Computed values

With HSE06 hybrid DFT, we obtain for Eu on the La site (Eu_La) in delafossite LaCuO₂ (space group R3̄m) (6.25% Eu-doped) a calculated HOMO-LUMO energy gap ΔEHL of 2.501 eV, a total spin magnetic moment of the cell of 6 μ_B and a largest local magnetic moment (spin contribution) of 5.995 μ_B. Calculations on tetragonal RbCl₂F (space group P4/mmm) with r2SCAN+rVV10 yield a formation energy of -1.6 eV/atom. Calculations on vanadium on the Ti site (5-fold site) in titanium(IV) oxide(B) (on 1 of 12 sublattice sites) with r2SCAN+rVV10 (remark: doubtful: it includes the strain energy of another functional's geometry) yield an energy of substitution of 2.2 eV. Calculations on corundum-type indium sesquioxide (space group R3̄c) with MACE-MPA-0 (machine-learned potential) yield a volume of 13 Å³/atom. In the lab, it shows a volume of 12.61 Å³/atom (diffraction). Calculations on In on the Sn site (In_Sn) (site 2 of 3) in monoclinic VSn₃S₆Se₂ (space group P2/m) (on 1 of 6 sublattice sites) with rVV10 yield a density of states N(E) averaged over approximately EF ± 0.4 eV of 0.417 states/eV per atom, a spin polarization near the Fermi level of 37.73 %, a total spin magnetic moment of the cell of 0.954 μ_B and a largest local magnetic moment (spin contribution) of 0.689 μ_B. With DFT-LDA, we obtain for a (010) slab of monoclinic barium arsenide BaAs₃ (space group P2₁/c) (thickness t = 11.7 Å) (remark: doubtful: it includes the strain energy of another functional's geometry) a γ_surf of 0.6 J/m². Calculations on Se on the Cl site (Se_Cl) in tetragonal rubidium manganese mercury chloride Rb₂MnHgCl₆ (space group I4/mmm) (on 1 of 18 sublattice sites) with PBEsol+DMFT (remark: not the ground state) yield a largest paramagnetic-state d-shell local moment at long times of 4.765 μ_B and a largest instantaneous d-shell magnetic moment of 4.790 μ_B. Calculations on monoclinic rubidium sodium lead antimonide RbNaPb₂Sb₂ (space group Cm) with PET-MAD-S 1.6 (machine-learned potential) yield a G_VRH of 12.43 GPa, a Young's modulus (Voigt–Reuss–Hill average) of 31.14 GPa, a ν_VRH of 0.252, a longitudinal sound speed in the polycrystalline material of 2.545 km/s, a transverse acoustic velocity vT in polycrystalline form of 1.464 km/s and an elastic-constant Debye temperature TD of 145.8 K. Calculations on the (010) surface of CuZnGaSe3 (space group Cm) (7.9 Å film) with HISS yield a calculated electronic band gap of 2.8 eV. Calculations on P on the Se site (P_Se) (site 1 of 2) in triclinic Zn₂SeTe (space group P1) (on 1 of 8 sublattice sites) with r2SCAN meta-GGA yield a calculated width of the largest electronic gap close to EF of 1.601 eV and a calculated HOMO-LUMO energy gap ΔEHL of 0.000 eV. When undoped ZnSe0.5Te0.5 (alloy, F-43m) is measured, the band gap is 2.12 eV. Calculations on monoclinic Bi₂AsS₂ (space group C2/m) with HSE06 hybrid DFT yield a lattice constant a of 10.95 Å, a lattice parameter b of 4.060 Å, a c-axis length of 12.84 Å and a conventional unit-cell parameter β of 113.0 deg. With EV93, we obtain for Au on the Si site (Au_Si) (site 1 of 3) in orthorhombic barium silicide (on 1 of 32 sublattice sites) a total spin magnetic moment of the cell of 1.012 μ_B and a largest local magnetic moment (spin contribution) of 0.069 μ_B. Calculations on a neutral Te antisite on the S site (Te_S) (next to 2 Mo and 1 Re) in orthorhombic MoReS₂Te₂ (space group Imm2) (24-atom simulation cell, with respect to the elemental phases) with MACE-MPA-0 (machine-learned potential) yield an E_f of 1.2 eV. Calculations on the (001) surface of Au3Ag4Sn2 (space group C2/m) (16.7 Å film) with HSE06 hybrid DFT yield a work function of 4.5 eV. With r2SCAN meta-GGA, we obtain for trigonal Co-Pd-Ni compound CoPdNi₄ (space group P3m1) a magnetic moment of 0.8 μB/atom. With GGA-PBEsol, we obtain for monoclinic ScGaAlInN₄ (space group Pm) a volume of 13 Å³/atom.